Calculated properties

Q: What does GFN1-xTB (tight binding) give for rhombohedral AlGa3BAs5 in R3m, #160?
A: The average volume per atom is 21.3 Å^3/atom.

Q: What does r2SCAN+SOC give for tetragonal MoWZrTa in P4mm, #99?
A: The average volume per atom is 17.7 Å^3/atom.

Q: What does PET-OMAD-S (machine-learned potential) give for trigonal ZrCd2N2 in P-3m1, #164?
A: The average volume per atom is 14.5 Å^3/atom.

Task: estimate the GGA-PBEsol result for hexagonal SnRe3Ge2 in P6/mmm, #191.
Answer: average volume per atom 17.9 Å^3/atom

Task: estimate the GFN1-xTB (tight binding) result for Sn2GeSi9 in P3m1 (-1.2% uniaxial strain along [0001]).
Answer: average volume per atom 23.4 Å^3/atom

Task: estimate the GGA-PBEsol result for tetragonal Ga3Rh2Ir in P4/mmm, #123.
Answer: average volume per atom 13.5 Å^3/atom

Task: estimate the HISS result for tetragonal Al8CoFeHf2 in I4/mmm, #139.
Answer: average volume per atom 15.3 Å^3/atom

Task: estimate the PET-OMat-S (machine-learned potential) result for hexagonal MoN2 in P6_3/mmc, #194 (+1.6% uniaxial strain along [1-100]).
Answer: average volume per atom 9.7 Å^3/atom

Q: What does r²SCAN give for orthorhombic ordered CdSe0.75S0.25 in Amm2, #38?
A: The average volume per atom is 29.4 Å^3/atom.

Q: What does PET-OMat-S (machine-learned potential) give for Pb4Se3S in Cm?
A: The average volume per atom is 40.4 Å^3/atom.

Task: estimate the r²SCAN result for orthorhombic Zr3NbCN3 in Pmm2, #25.
Answer: average volume per atom 11.9 Å^3/atom

Task: estimate the GGA-PBEsol result for orthorhombic VWGeSi3 in Amm2, #38.
Answer: average volume per atom 13.4 Å^3/atom

Q: What does GGA-PBEsol give for MgCuZnCdSe4 in I-4 (at 4 GPa)?
A: The average volume per atom is 22.5 Å^3/atom.

Q: What does rigid-ion Morse (force field) give for B1 CaO (-1.5% uniaxial strain along [110])?
A: The average volume per atom is 13.5 Å^3/atom.
Experiment gives unstrained CaO (Fm-3m) a volume of 13.91 Å³/atom (diffraction).

Task: estimate the HSE result for cubic PtCo3N in Pm-3m, #221 (+2% biaxial strain in the (001) plane).
Answer: average volume per atom 11.3 Å^3/atom

Task: estimate the r²SCAN result for orthorhombic B4NAs3 in Pmm2, #25.
Answer: average volume per atom 11.6 Å^3/atom